DFT results

formula; symmetry; system; expt.; functional; result
MgGeO₃; R32; P = 4 GPa; MgGeO3 (ilmenite, R-3) at ambient pressure: density = 4.97 g/cm³; GGA-PBE; "lattice constant a 5.024 Å; lattice constant c 13.41 Å; density 4.926 g/cm³; mean distance to the nearest neighbour 1.940 Å; shortest distance from Mg to its first shell of neighbours 1.980 Å; longest distance from Mg to its first shell of neighbours 2.179 Å"
TaTe₄; P4/mcc; (001) in-plane biaxial strain of -1.2%; unstrained TaTe4 (P4cc): volume = 28.89 Å³/atom (diffraction); GGA-PBEsol; volume 28 Å³/atom
Hf₃Zr₃Al₆C₁₀; P3m1; (112̄0) in-plane biaxial strain of +1.5%; -; GGA-PBE; volume 12 Å³/atom
In₅Al₂P₅Sb₂; R3m; -; -; PET-OMat-S (machine-learned potential); formation energy -0.2 eV/atom
SrMnSbF; P4/nmm; (001) in-plane biaxial strain of +0.75%; -; GGA-PBE; largest spin moment on one atom 4.304 μB
YGa₃Al₄N₈; Cm; -; -; GGA-PBEsol; formation energy -1.1 eV/atom
Pd6Ge2Si; P-62c; -; -; SevenNet-l3i5 (machine-learned potential); bulk modulus 164 GPa
NbWMo2Se8; Imm2; +1.5% biaxial strain in the (010) plane; -; PBE+D3(BJ); "lattice constant a 3.367 Å; lattice constant b 25.08 Å; lattice constant c 5.831 Å; density 7.420 g/cm³; mean distance to the nearest neighbour 2.547 Å; shortest distance from Se to its first shell of neighbours 2.539 Å"